Q: What does PBEsol give for substitutional Na on the Cd site in Ag2CdSiSSe3 in Cm (substituted fraction x = 1/4)?
A: The calculated width of the largest electronic gap close to E_F is 0.602 eV and the calculated energy separation between the highest filled and lowest empty states is 0.000 eV.

Q: What does HSE06 give for substitutional Cs on the Rb site in rubidium metaphosphate (RbPO3) in P21/c (substituted fraction x = 1/8)?
A: The calculated width of the largest electronic gap close to E_F is 6.974 eV and the calculated energy separation between the highest filled and lowest empty states is 6.974 eV.

Task: estimate the PBEsol result for Ba4Hf3O10 in I4/mmm.
Answer: calculated width of the largest electronic gap close to E_F 3.562 eV and calculated energy separation between the highest filled and lowest empty states 3.562 eV

Q: What does r2SCAN-L give for substitutional Pd on the Li site (site 1 of 3) in β-lithium orthotantalate in C2/c (substituted fraction x = 1/12) (remark: doubtful)?
A: The calculated width of the largest electronic gap close to E_F is 1.225 eV.
Experiment gives undoped Li3TaO4 (C2/c) a smallest direct gap of 4.85 eV (diffuse reflectance).

Q: What does PBEsol give for a neutral vanadium vacancy defect in RbVBr3 in P63/mmc (30-site supercell) (remark: doubtful)?
A: The calculated width of the largest electronic gap close to E_F is 0.240 eV.

Task: estimate the r2SCAN50 result for substitutional Ga on the Pb site in lead tetraborate (PbB4O7) in Pmn21 (substituted fraction x = 1/4).
Answer: calculated width of the largest electronic gap close to E_F 5.448 eV, calculated energy separation between the highest filled and lowest empty states 5.448 eV, total magnetic moment per cell 1 μB and maximum site-projected spin moment 0.267 μB

Q: What does MVS give for substitutional Zr on the Ba site in scheelite-type barium tungstate (substituted fraction x = 1/4)?
A: The calculated width of the largest electronic gap close to E_F is 2.741 eV and the calculated energy separation between the highest filled and lowest empty states is 0.332 eV.

Task: estimate the HSE06 result for substitutional Se on the Te site in CsRbHgTe in F-43m (substituted fraction x = 1/8).
Answer: calculated width of the largest electronic gap close to E_F 2.393 eV and calculated energy separation between the highest filled and lowest empty states 2.393 eV

Q: What does r²SCAN give for Zn2HfO4 in Pbam?
A: The calculated width of the largest electronic gap close to E_F is 3.268 eV and the calculated energy separation between the highest filled and lowest empty states is 3.268 eV.

Task: estimate the r2SCAN+rVV10 result for Rh substituting for Ir in IrAs3 in Im-3 (1 in 8).
Answer: calculated width of the largest electronic gap close to E_F 0.257 eV and calculated energy separation between the highest filled and lowest empty states 0.257 eV

Q: What does HSE06 give for a neutral S vacancy defect (site 5 of 6) in ordered ZnS0.75Se0.25 in Cm (32-site supercell)?
A: The calculated width of the largest electronic gap close to E_F is 2.261 eV and the calculated energy separation between the highest filled and lowest empty states is 2.261 eV.

Task: estimate the GW (G0W0 from r2SCAN) result for substitutional Ag on the Cu site in Mg2CuGaS4 in I-42m (substituted fraction x = 1/5).
Answer: calculated width of the largest electronic gap close to E_F 2.705 eV and calculated energy separation between the highest filled and lowest empty states 2.705 eV

Task: estimate the HISS result for substitutional vanadium on the Ag site in orthorhombic AgCNS in Pnnm (substituted fraction x = 1/8) (remark: doubtful).
Answer: calculated width of the largest electronic gap close to E_F 1.876 eV
Experimentally, AgCNS (C2/c) has a band gap of 3.4 eV (powder, nanostructure, diffuse reflectance).

Task: estimate the HSE06 result for LaAg5F8 in I-4m2.
Answer: calculated width of the largest electronic gap close to E_F 2.649 eV and calculated energy separation between the highest filled and lowest empty states 2.649 eV

Q: What does PBEsol give for substitutional F on the O site (site 5 of 5) in Li4TeO5 in P-1 (substituted fraction x = 1/20)?
A: The calculated width of the largest electronic gap close to E_F is 1.511 eV and the calculated energy separation between the highest filled and lowest empty states is 0.128 eV.

Q: What does AM05 give for γ-silicon nitride?
A: The calculated width of the largest electronic gap close to E_F is 3.216 eV and the calculated energy separation between the highest filled and lowest empty states is 3.216 eV.
In experiments on Si3N4 (Fd-3m), the band gap is 5.05 eV.

Task: estimate the HSE06 result for substitutional Se on the Zn site in ilmenite-type zinc metastannate in R-3 (substituted fraction x = 1/8).
Answer: calculated width of the largest electronic gap close to E_F 1.540 eV and calculated energy separation between the highest filled and lowest empty states 1.516 eV
Experimentally, undoped ZnSnO3 (R-3) has a band gap of 3.7 eV (powder, optical absorption).

Q: What does DD-RSH-CAM give for LiCuAl2Se4 in I-4?
A: The calculated width of the largest electronic gap close to E_F is 3.723 eV and the calculated energy separation between the highest filled and lowest empty states is 3.723 eV.

Q: What does LDA give for substitutional Re on the Mo site (next to 3 S and 3 Se) in MoSSe in P3m1 (substituted fraction x = 1/12)?
A: The calculated width of the largest electronic gap close to E_F is 0.522 eV and the calculated energy separation between the highest filled and lowest empty states is 0.000 eV.
When MoSSe (Janus 1H monolayer, P3m1) is measured, the optical gap is 1.75 eV (monolayer, 77 K, photoluminescence).

Q: What does evGW0@PBEsol give for BiTeO4 in Cc?
A: The calculated width of the largest electronic gap close to E_F is 4.070 eV and the calculated energy separation between the highest filled and lowest empty states is 4.070 eV.

Task: estimate the r²SCAN result for a neutral O vacancy (site 6 of 8) in Ag2Te3Mo3O16 in C2 (24-atom cell).
Answer: calculated width of the largest electronic gap close to E_F 0.974 eV and calculated energy separation between the highest filled and lowest empty states 0.895 eV
Measurements on undoped Ag2Te3Mo3O16 (C2) find a band gap of 2.85 eV.

Q: What does HISS give for substitutional Sb on the Co site in double perovskite Sr2CoTeO6 (substituted fraction x = 1/4)?
A: The calculated width of the largest electronic gap close to E_F is 2.152 eV, the calculated energy separation between the highest filled and lowest empty states is 0.000 eV, the total magnetic moment per cell is 8 μB and the maximum site-projected spin moment is 2.705 μB.

Task: estimate the HISS result for Cd5S3Te2 in Cm.
Answer: calculated width of the largest electronic gap close to E_F 1.653 eV and calculated energy separation between the highest filled and lowest empty states 1.653 eV
Measurements on CdS0.6Te0.4 (alloy) find an optical gap of 1.54 eV (film, direct allowed transition, Tauc plot).

Task: estimate the HISS result for In2Ga3BAs6 in Pmm2.
Answer: calculated width of the largest electronic gap close to E_F 1.042 eV and calculated energy separation between the highest filled and lowest empty states 1.042 eV